First-principles data

Compound & Symmetry & Case & Theory & Remark & Calculated energy gap [eV] & measured \\
\hline
wurtzite GaN & P63mc & (10-10) surface, 8.3 Å film & PBE0@PBE & - & 3.52 & bulk GaN (2H, P63mc): band gap 3.44 eV (direct) \\
SnSSe & C2/m & sheet, 3 layers & PBE0@PBE & - & 2.33 & SnSSe (alloy, P-3m1): band gap 1.59 eV (nanostructure, diffuse reflectance) \\
monoclinic zirconium dioxide & - & (010)-oriented surface, t$_{film}$ = 7.8 Å & HSE06@PBE & - & 3.53 & bulk ZrO2 (P21/c): band gap 5.5 eV \\
MgTe & P6422 & (10-10) surface, 6.5 Å film & HSE06@PBE & - & 2.68 & bulk MgTe (zincblende, F-43m): band gap 3.4 eV (direct, low temperature) \\
ordered Ba$_{0.5}$Sr$_{0.5}$O & - & (11$\bar{2}$0)-oriented slab, approx. thickness: 8 Å, orientation: {110} (parent cubic basis) & DFT (PBEsol) & - & 1.81 & - \\
GeSb2Se4 & R-3m & - & DFT (PBEsol) & - & 0.00 & - \\
trigonal CGeSi$_6$ & No. 156 & - & DFT (PBE) & - & 0.00 & - \\
stishovite (silicon dioxide) & No. 136 & (001)-oriented surface, t$_{film}$ = 4.0 Å & HSE06@PBE & - & 3.82 & bulk SiO2 (P42/mnm): optical gap 8.75 eV (single crystal, 290 K, optical absorption threshold) \\
orthorhombic TiNbSi$_2$ & No. 71 & (100)-oriented surface, t$_{film}$ = 3.6 Å & DFT (PBEsol) & - & 0.00 & - \\
trigonal ordered AlP$_{0.5}$As$_{0.5}$ & No. 156 & (11$\bar{2}$0)-oriented surface, t$_{film}$ = 7.9 Å & hybrid DFT (HSE06) & - & 2.51 & - \\
cubic Y$_4$P$_2$S$_3$ & No. 215 & - & DFT (PBE) & doubtful & 0.35 & - \\
trigonal GaAlNP & No. 156 & (11$\bar{2}$0)-oriented surface, t$_{film}$ = 3.5 Å & DFT (LDA) & - & 2.42 & - \\
Rb2PtS2 & Immm & (100) surface, 3.7 Å film & hybrid DFT (HSE06) & - & 0.00 & - \\
PtGa & - & (110)-oriented slab, thickness: approx. 10 Å & DFT (PBE) & - & 0.00 & - \\
monoclinic MgCdZn$_6$O$_8$ & No. 6 & - & HSE06+D3(BJ) & - & 2.33 & - \\
2H-cuprous aluminate & No. 194 & - & optB88-vdW & - & 1.88 & - \\
monoclinic InAlO$_3$ & No. 12 & - & PBE0@PBE & - & 5.03 & - \\
tetragonal TiHfCN & No. 123 & (110)-oriented surface, t$_{film}$ = 8.9 Å & WC & - & 0.00 & - \\
B32 LiZn & - & (111)-oriented surface, t$_{film}$ = 14.0 Å & DFT (LDA) & - & 0.00 & - \\
trigonal Ru$_9$Hg$_3$B$_2$C & No. 164 & - & MS2 & - & 0.00 & - \\
AlNbAs2Br2 & Pm & sheet, 2 layers & WC & - & 0.16 & - \\
tetragonal ThGeTe & No. 139 & - & r²SCAN+SOC & - & 0.00 & - \\
hexagonal zinc(II) selenide & - & (11$\bar{2}$0)-oriented surface, t$_{film}$ = 7.9 Å & HSE06@PBE & - & 3.18 & bulk ZnSe (wurtzite, P63mc): band gap 2.8 eV \\
tetragonal Sb$_2$O$_2$BrI & No. 99 & free-standing 2D crystal, 2-layer stack & hybrid DFT (HSE06) & - & 1.77 & - \\